Calculated properties

PBEsol gives rock-salt mercury(II) sulfide a longitudinal speed of sound in a polycrystal of 3.402 km/s, a transverse speed of sound in a polycrystal of 1.466 km/s and an elastic Debye temperature of 180.5 K. When HgS (cinnabar, P3121) is measured, the longitudinal speed of sound is 2.4 km/s and the transverse speed of sound is 1.27 km/s. When HgS (phase not stated) is measured, the Debye temperature is 152 K (calorimetric, extrapolated to 0 K).
MACE-MPA-0 (machine-learned potential) predicts that L12 SnPd₃ (Pm-3m, no. 221) has a longitudinal speed of sound in a polycrystal of 4.527 km/s, a transverse speed of sound in a polycrystal of 2.278 km/s and an elastic Debye temperature of 297.6 K.
LDA predicts that Sc₃BSn (Pm-3m, no. 221) (fixed Sc₃BPb cell) has a longitudinal speed of sound in a polycrystal of 6.396 km/s, a transverse speed of sound in a polycrystal of 4.024 km/s and an elastic Debye temperature of 493.5 K.
LDA predicts that galena (lead monosulfide) has a longitudinal speed of sound in a polycrystal of 3.740 km/s, a transverse speed of sound in a polycrystal of 2.088 km/s and an elastic Debye temperature of 237.2 K. In experiments on PbS (Fm-3m), the longitudinal speed of sound is 3460 m/s (NaCl type), the transverse speed of sound is 1910 m/s (NaCl type) and the Debye temperature is 227 K (cubic, single crystal).
PBE predicts that CuAu3 (Pm-3m) has a longitudinal speed of sound in a polycrystal of 3.211 km/s, a transverse speed of sound in a polycrystal of 1.282 km/s and an elastic Debye temperature of 169.3 K.
PET-MAD-S 1.6 (machine-learned potential) predicts that Ga₃YN₄ (P-43m, no. 215) (fixed Ga₃InN₄ cell) has a longitudinal speed of sound in a polycrystal of 6.801 km/s, a transverse speed of sound in a polycrystal of 3.224 km/s and an elastic Debye temperature of 467.1 K.
PET-MAD-S 1.6 (machine-learned potential) gives Ba₃CdF₈ (Pm-3m, no. 221) a longitudinal speed of sound in a polycrystal of 4.280 km/s, a transverse speed of sound in a polycrystal of 2.031 km/s and an elastic Debye temperature of 259.8 K.
CHGNet 0.3.0 (machine-learned potential) gives HgAg3 (Pm-3m) a longitudinal speed of sound in a polycrystal of 2.619 km/s, a transverse speed of sound in a polycrystal of 0.933 km/s and an elastic Debye temperature of 118.1 K.
PET-OMat-S (machine-learned potential) gives elemental iron (Fm-3m, no. 225) a longitudinal speed of sound in a polycrystal of 5.189 km/s, a transverse speed of sound in a polycrystal of 3.336 km/s and an elastic Debye temperature of 500.8 K. In the lab, Fe (Im-3m) shows a longitudinal speed of sound of 5900 m/s (298 K), a transverse speed of sound of 3225 m/s (polycrystal, soft iron) and a Debye temperature of 467 K (bulk Fe, approximate value).
PET-MAD-S 1.6 (machine-learned potential) predicts that cubic lanthanum dihydride has a longitudinal speed of sound in a polycrystal of 4.372 km/s, a transverse speed of sound in a polycrystal of 2.657 km/s and an elastic Debye temperature of 352.6 K. Measurements on it find a Debye temperature of 243 K.
optB88-vdW gives cubic perovskite barium metastannate a longitudinal speed of sound in a polycrystal of 5.930 km/s, a transverse speed of sound in a polycrystal of 3.675 km/s and an elastic Debye temperature of 490.5 K. In experiments on it, the longitudinal speed of sound is 6.37 km/s (at 95% of full density, at room temperature, by ultrasonic pulse-echo, on a polycrystal), the transverse speed of sound is 3814 m/s, or 3.814 km/s (cubic, ceramic, about 95% dense, ultrasonic pulse-echo) and the Debye temperature is 522 K (cubic, ceramic, from elastic constants, about 95% dense, ultrasonic pulse-echo).
PBEsol predicts that rock-salt indium mononitride has a longitudinal speed of sound in a polycrystal of 6.141 km/s, a transverse speed of sound in a polycrystal of 3.516 km/s and an elastic Debye temperature of 501.2 K. As measured, InN (P63mc) has a Debye temperature of 660 K (calorimetric, fit over narrow temperature range, heat capacity Debye fit).